crystal  space group  system  theory  remark  volume [Å³ per atom]  expt.
Sn2P2S6  C2/m  -  r2SCAN+rVV10  -  25  Sn2P2S6 (P21/c): volume = 22.66 Å³/atom (diffraction)
Ta4MoC4  I4/m  -  DFT-r2SCAN  -  12  -
NbCoAs  Pnma  -  DFT-r2SCAN  -  14  -
MgSiAsP  Cc  -  DFT-r2SCAN  -  22  -
Ga0.967B0.033P  P6_3mc, no. 186  random mixed crystal  DFT-r2SCAN  -  20  -
AgAu2GeS4  I222  -  r2SCAN+rVV10  -  21  -
SiPF  R3m  -  r2SCAN+rVV10  -  19  -
Cu2Si0.5Ge0.5Se3  Cc, no. 9  random mixed crystal  DFT-r2SCAN  -  21  -
Zn2V0.5P1.5O7  C2/m  random alloy  DFT-r2SCAN  The cell didn't keep the structure that is given, since its atoms lie 0.31 Å (rms) from their sites, so its values are those of a distorted form  11  -